First-principles data

[SevenNet-0 (machine-learned potential)] monoclinic Li4Ge2S5O in Cm, monoclinic: volume = 19 Å³ per atom
[PBE0] monoclinic HfSi2O6 in C2, monoclinic, constrained to the TiSi2O6 lattice: calculated band gap = 7.9 eV
[PBEsol] C15 YCo2, (111) in-plane biaxial strain of -1.6%: density of states within about 0.2 eV of the Fermi level = 1.329 states/eV per atom, spin polarisation near the Fermi level = -34.69 %, largest spin moment on one atom = 0.914 μB, energy relative to the unstrained cell = 4.178 meV/atom, mean in-plane stress, positive in tension = -2.659 GPa
[rev-vdW-DF2] trigonal TaZr2S2Se4 in P3m1, trigonal, constrained to the TaMo2S2Se4 lattice: density of states within about 0.2 eV of the Fermi level = 0.646 states/eV per atom
[r2SCAN] tetragonal Sc5PSe4 in I4/m, tetragonal: calculated band gap = 0.0 eV
[r2SCAN] cubic NbInF3 in Pm-3m, cubic: formation energy = -1.8 eV per atom
[PET-OMAD-S (machine-learned potential)] tetragonal Ba2Ag4InGe3 in P-4m2, tetragonal: volume = 23 Å³ per atom
[rev-vdW-DF2] PbHg2S2Se in C2, on the lattice of CdHg2S2Se: hole mass (harmonic mean over directions) = 0.419 m_e
[AM05+U+SOC] Cu2ZnO4 in Fd-3m: magnetic moment = 0.6 μB per atom
[r2SCAN] cubic Ni3Ga in Fm-3m, cubic: formation energy = -0.2 eV per atom
[PBEsol] cubic Hf2Co6B in Fm-3m, cubic, (001) biaxial strain, ε_∥ = +1.5%, ε_⊥ = 0: magnetic moment = 0.3 μB per atom
[HSE06] monoclinic Ga2Al2NP3 in Cm, monoclinic, (100) biaxial strain, ε_∥ = +2%, ε_⊥ = 0 (remark: doubtful): electron effective mass = 0.22 electron masses
[r2SCAN] tetragonal Hf3FeIr2 in P4/mmm, tetragonal, (001) in-plane biaxial strain of -2.4% (remark: doubtful): magnetic moment = 0.3 μB per atom
[r2SCAN] orthorhombic CO2 in Pbcn, orthorhombic (remark: doubtful: it includes the strain energy of another functional's geometry): energy relative to the P42/mnm structure = 4.07 meV/atom
[r2SCAN+D3(BJ)-ATM] trigonal ordered Zr0.75Ti0.25Pd3 in P-3m1, trigonal: volume = 16 Å³ per atom
[HSE06] HfPdNiGa in F-43m, on the lattice of TiPdNiGa: magnetic moment = 0.0 μB per atom
[LDA] orthorhombic CuAg in Pmma, orthorhombic: density of states within about 0.2 eV of the Fermi level = 0.328 states/eV per atom
[PBEsol] rhombohedral SrAsH in R3m, rhombohedral, (0001) in-plane biaxial strain of -1.5%: onset of strong absorption (10 per μm) = 1.638 eV, reflectance at 589 nm = 33.54 %, refractive index at 589 nm = 3.460, extinction coefficient at 589 nm = 0.965, refractive index at 193 nm = 1.649, extinction coefficient at 193 nm = 1.845
[r2SCAN] orthorhombic Pt2NiZn in Pmmm, orthorhombic, (001)-layered antiferromagnetic order: volume = 14 Å³ per atom
[AM05] V in Im-3m, -1% biaxial strain in the (111) plane: volume = 13 Å³ per atom; vs lab value: unstrained V (Im-3m): volume 13.86 Å³/atom (diffraction)
[rSCAN] trigonal VRu2TiN4 in P3m1, trigonal (remark: doubtful: the average over energy may be far from the value at the Fermi level itself, and can even change the other way): density of states within about 0.2 eV of the Fermi level = 0.385 states/eV per atom
[PBEsol] orthorhombic MnFePt6Ni in Fmm2, orthorhombic: density of states within about 0.2 eV of the Fermi level = 0.798 states/eV per atom, spin polarisation near the Fermi level = 13.66 %, largest spin moment on one atom = 3.390 μB
[PBEsol+DMFT] NaCrTe2 in R-3m, on the lattice of AgCrTe2: largest lasting moment of a d shell in the paramagnet = 3.329 μB, largest instantaneous moment of a d shell = 3.534 μB
[PBEsol+U] hexagonal LuV2 in P6/mmm, hexagonal, constrained to the UV2 lattice: density of states within about 0.2 eV of the Fermi level = 1.750 states/eV per atom, mean Fermi velocity = 2.192 10⁵ m/s
[PBEsol] monoclinic MnNiSi in Cm, monoclinic: volume = 11 Å³ per atom
[rVV10] orthorhombic CFN in Imm2, orthorhombic: electron effective mass = 0.78 electron masses
[non-SCC DFTB+LJ (tight binding)] orthorhombic MoS3 in Pnma, orthorhombic, (001) in-plane biaxial strain of -1.2% (remark: doubtful): hole mass (harmonic mean over directions) = 1.618 m_e
[HSE06] Ni2RuAl4 in R3m: density of states within about 0.2 eV of the Fermi level = 0.399 states/eV per atom
[SCAN] monoclinic MoW6 in C2/m, monoclinic, external pressure of 6 GPa: density of states within about 0.2 eV of the Fermi level = 0.441 states/eV per atom
[HSE06] cubic LiNbCoAl in F-43m, cubic, [110] axis strained uniaxially by -0.8%: calculated band gap = 1.0 eV
[r2SCAN+rVV10] Ta2Sn2S7Se in P3m1: lattice constant a = 3.533 Å, lattice constant c = 23.99 Å, density = 5.782 g/cm³, mean distance to the nearest neighbour = 2.526 Å, shortest distance from Ta to its first shell of neighbours = 2.489 Å, longest distance from Ta to its first shell of neighbours = 2.611 Å
[PBEsol] tetragonal CoPtNi2 in P4/mmm, tetragonal: density = 13.19 g/cm³, mean distance to the nearest neighbour = 2.546 Å, lattice constant a = 3.600 Å, lattice constant c = 3.609 Å, mean distance from the Co site to its 12 nearest neighbours = 2.548 Å